compound & space group & system & expt. & theory & remark & result \\
\hline
VTaC$_{2}$ (vanadium tantalum carbide) & P4/mmm, tetragonal & (110) face, thickness t = 4.4 Å & - & DFT-PBE & - & electron work function 3.6 eV \\
CuTaS$_{3}$ (copper tantalum sulfide) & Pnma, orthorhombic & - & band gap = 1.24 eV (photoluminescence) & hybrid DFT (HSE06) & doubtful: the step to a band edge, which was taken from another method's bands, may not hold here & calculated smallest valence-to-conduction band gap at the same k-point 1.098 eV \\
B-Nb2O5 & C2/c & - & a = 12.73 Å (crystal structure determination, on the paper's own axes), density = 5.29 g/cm³ (B, X-ray) & DFT-PBEsol & - & lattice parameter a 12.79 Å; unit-cell edge length b 4.887 Å; c lattice constant 5.552 Å; theoretical density 5.254 g/cm³; average nearest-neighbor distance ⟨d$_{NN}$⟩ 1.860 Å; angle between the a and c axes of the conventional cell 104.4 ° \\
VSnS$_{3}$Se & P2$_{1}$/m, monoclinic & ultrathin sheet, 2 layers thick & - & r2SCAN+rVV10 & - & calculated bandgap energy 0.0 eV \\
YSc$_{2}$In$_{2}$N$_{5}$ (yttrium scandium indium nitride) & C2/m, monoclinic & - & - & DFT-PBEsol & - & mean atomic volume 12 Å³/atom \\
ordered In$_{0.8}$Ga$_{0.2}$As & Cm, monoclinic & Ge atom occupying an As lattice site ($\mathrm{Ge_{As}}$) (site 1 of 5), 1 of 15 replaced & - & PBE+D3(BJ) & doubtful: it includes the strain energy of another functional's geometry & energy of substitution 1.1 eV \\
TiRuO$_{4}$ (titanium ruthenium oxide) & P$\bar{4}$2$_{1}$m, tetragonal & - & - & MACE-MPA-0 (machine-learned potential) & - & elastic constant C$_{44}$ 76.66 GPa; Poisson's ratio (Voigt–Reuss–Hill average) 0.356 \\
Ga$_{2}$AlPAs$_{2}$ & Cm, monoclinic & - & - & SCAN & - & hole effective mass m$_{h}$* harmonically averaged over directions 0.196 m₀ \\
Nb$_{3}$V intermetallic & Fm$\bar{3}$m, cubic & - & - & DFT-PBE & - & mean atomic volume 17 Å³/atom \\
SnGeH & - & sheet, with Br for the outermost H & - & r2SCAN+rVV10 & - & electron work function 6.0 eV \\
ordered Mg$_{0.5}$Zn$_{0.5}$SnO$_{3}$ & R3, rhombohedral & neutral Zn interstitial ($\mathrm{Zn_{i}}$), pure-element reservoirs, 40-atom supercell & - & DFT (r2SCAN) & - & formation energy E$_{f}$ 3.6 eV \\
ordered In$_{0.5}$Ga$_{0.25}$Al$_{0.25}$Sb & Pmm2, orthorhombic & - & - & PBE0 & - & calculated bandgap energy 1.5 eV \\
MgCdZn2O4 & Amm2 & - & - & DFT-PBEsol & - & calculated smallest valence-to-conduction band gap at the same k-point 0.658 eV \\
cubic BAs & F-43m & - & band gap = 1.81 eV (cubic) & PBEsol+D3(BJ) & - & calculated largest spacing between adjacent energy levels near the Fermi level 1.059 eV; calculated highest occupied to lowest unoccupied eigenvalue gap 1.059 eV \\
ordered ZnS$_{0.5}$Se$_{0.5}$ & P3m1, trigonal & neutral antisite S on the Se sublattice ($\mathrm{S_{Se}}$) (site 2 of 2), pure-element reservoirs, 32-atom supercell & - & DFT-PBE & - & formation energy E$_{f}$ -0.2 eV \\
rhombohedral Al$_{4}$C$_{3}$(11$\bar{2}$0) slab & R$\bar{3}$m, rhombohedral & thickness t = 8.3 Å & - & r2SCAN+D4 & - & ionisation energy 4.9 eV \\
ordered Ge$_{0.5}$Sn$_{0.5}$S$_{0.5}$Te$_{0.5}$(11$\bar{2}$0) slab & R3m, rhombohedral & thickness t = 4.2 Å & - & DFT-PBE & - & EA 3.8 eV \\
Ge3Sn & P-3m1 & (10-10) surface, 14.4 Å film, hydrogen-capped & - & DFT-PBEsol & - & ionisation energy 4.2 eV \\
Fe$_{3}$CoNi$_{2}$ intermetallic & C2/m, monoclinic & - & - & SevenNet-0 (machine-learned potential) & without LO-TO splitting & highest Γ-point phonon frequency 267 1/cm \\
ordered Sn$_{0.25}$Ge$_{0.625}$Si$_{0.125}$ & R3m, rhombohedral & neutral antisite Ge on the Sn sublattice ($\mathrm{Ge_{Sn}}$) (next to 1 Ge and 3 Sn), pure-element reservoirs, 32-atom supercell & - & SCAN & doubtful: it includes the strain energy of another functional's geometry & formation energy E$_{f}$ -0.3 eV \\
Ni2O3 & R-3c & - & - & SevenNet-0 (machine-learned potential) & - & VRH shear modulus G 28.35 GPa; VRH Young's modulus 79.36 GPa; elastic constant C$_{11}$ 167.3 GPa; elastic constant C$_{12}$ 114.6 GPa; elastic constant C$_{13}$ 103.4 GPa; elastic constant C$_{33}$ 216.3 GPa \\
Si$_{4}$GeC$_{3}$ & P$\bar{4}$3m, cubic & - & - & DFT-PBE & - & lattice parameter a 4.698 Å \\
tetragonal HfO$_{2}$(100) slab & - & thickness t = 5.4 Å & - & DFT-PBE & - & surface energy per unit area 1.7 J/m² \\
MnO & - & (001) film, about 11 Å thick, with Cu for the outermost Mn & - & DFT-PBEsol & - & electron work function 4.6 eV \\